Calculated properties

[MACE-MPA-0 (machine-learned potential)] Co2 Ni3 Pt1 in P3m1: lowest optical-branch frequency at the BZ center (negative for an imaginary mode) = 57.87 cm^-1
[AM05] Au1 Mg1 Si2 Sr1 in I-4m2: V/N = 20.0 A^3/atom
[PET-OMAD-S (machine-learned potential)] Ge4 Mo1 Ta1 V4 Zr2 in I4mm: lowest optical-branch frequency at the BZ center (negative for an imaginary mode) = 68.74 cm^-1
[HSE06+D3(BJ)] C24H15PF6O8S8 in P-1: calculated smallest valence-to-conduction band gap at the same k-point = 0.261 eV
[HSE06+D3] C2H6Zn in P21/c, on the lattice of C2H6Cd: ⟨dNN⟩ = 1.187 angstrom, mean distance d_avg of the 2 nearest atoms from the Zn site = 1.939 angstrom
[HSE] Au2 Bi1 K4 P1 in Amm2, under uniaxial strain of -2% in the [100] direction: calculated band gap Eg = 1.52 eV
[r2SCAN+D3(BJ)] C10H5Cl2NO2 in P-1 (remark: doubtful): me* = 5.71 m0
[GGA-PBEsol] Au1 F6 Ti1 in Fm-3m: average DOS within approximately ±0.2 eV of the Fermi level = 0.660 states/eV per atom
[r²SCAN] cotunnite hafnium oxide in Pnma, under uniaxial strain of +1% in the [010] direction: V/N = 9.8 A^3/atom; vs experiment: unstrained HfO2 (P21/c): volume 11.53 Å³/atom (diffraction)
[rev-vdW-DF2] Cr1 O3 Si1 in Pmma (remark: not the ground state): magnetic moment per atom = 0.80 μB/atom
[TPSS] Fe4 S1 Te3 in P4mm (remark: doubtful: it includes the strain energy of another functional's geometry): formation enthalpy = -0.07 eV atom⁻¹
[r2SCAN+D4+SOC] Xe in Fm-3m, started as R-3m: V/N = 62.2 A^3/atom